DFT results

* ScGaIn4N6 [No. 8], cell parameters taken from In4GaAlN6: hybrid DFT (HSE06) calculated energy band gap 2.19 eV
* In6N5P [No. 156], ε_biax = -0.8% in the (0001) plane: DFT-PBEsol calculated energy band gap 0.00 eV
* LiNa5S6 [No. 38], ε_biax = +0.8% in the (010) plane: DFT-PBEsol calculated energy band gap 0.55 eV
* KLaTi2O6 [Pmm2]: DFT-PBEsol calculated energy band gap 1.83 eV
* AgRb5Se3 [No. 189]: r2SCAN0 calculated energy band gap 2.52 eV
* ordered W0.5Mo0.5S2 [No. 187], uniaxial strain ε = -1.2% along [11-20]: PBE0@PBE calculated energy band gap 1.95 eV [experimental value: unstrained W0.5Mo0.5S2 (alloy, P63/mmc): band gap = 1.4 eV (photoluminescence at ambient conditions)]
* W3MoO12 [P4], -3% biaxial strain in the (100) plane: DFT (LDA) calculated energy band gap 0.72 eV
* body-centered cubic molybdenum, uniaxial strain ε = +2.4% along [111]: SCAN calculated energy band gap 0.00 eV [experimental value: unstrained Mo (Im-3m): band gap = 0 eV (a metal, no gap)]
* ordered Sn0.5Ge0.5Sb2Te4 [No. 166]: DFT-PBEsol (remark: doubtful: the gap is so narrow that the bands may be crossed or inverted) calculated energy band gap 0.11 eV
* Ge3SiO8 [C2/m], -2.4% uniaxial strain along [001], other dimensions held: DFT-PBEsol calculated energy band gap 2.41 eV
* ScBN2 [P3m1]: GW (G₀W₀@PBE) calculated energy band gap 2.81 eV
* Al4P3As [Pm], +1.5% biaxial strain in the (100) plane: HSE06@PBE calculated energy band gap 2.07 eV
* ordered Ga0.5Al0.25In0.25As0.25P0.75 [No. 8]: hybrid DFT (HSE06) calculated energy band gap 2.02 eV
* CoNiSi2 [Pmn21], on the lattice of CoNiGe2: DFT-PBE calculated energy band gap 0.00 eV
* barium iodide (BaI2) [No. 225]: HSE06@PBE calculated energy band gap 4.46 eV
* WSeTe, nanosheet, cell parameters taken from TiSeTe: DFT (LDA) calculated energy band gap 0.66 eV
* PbSi2Ge3 [No. 156], ε_biax = +1.5% in the (0001) plane: DFT-PBE calculated energy band gap 0.00 eV
* InGa2AlP4 [Cm], +2% biaxial strain in the (010) plane, other dimensions held: HSE06@PBE calculated energy band gap 1.83 eV
* ordered In0.5Al0.5N [No. 156], ε_biax = +1.5% in the (0001) plane: GW (G₀W₀@PBE) calculated energy band gap 2.07 eV [experimental value: In0.5Al0.5N (alloy, wurtzite, P63mc): optical gap = 2.56 eV (film, sputtered on sapphire, degenerate n-type 10^20-10^21 cm-3, Burstein-Moss shifted)]
* Ni3CoSi8 [No. 12], ε_biax = -1% in the (100) plane: DFT (r2SCAN) calculated energy band gap 0.00 eV
* Sb2Se2Te [R3m], +3% biaxial strain in the (0001) plane, other dimensions held: PBE0 (remark: doubtful: the step to a band edge, which was taken from another method's bands, may not hold here) calculated energy band gap 0.73 eV
* Sr3HfZrO7 [I4mm]: DFT (r2SCAN) calculated energy band gap 3.88 eV
* perovskite potassium trifluorozincate [No. 221], uniaxial ε_[001] = -2.25%, ε⊥ = 0: GW (G₀W₀@PBE) calculated energy band gap 7.34 eV
* ordered Li2Ge0.5Si0.5Te3 [No. 8]: r2SCAN+rVV10 calculated energy band gap 0.96 eV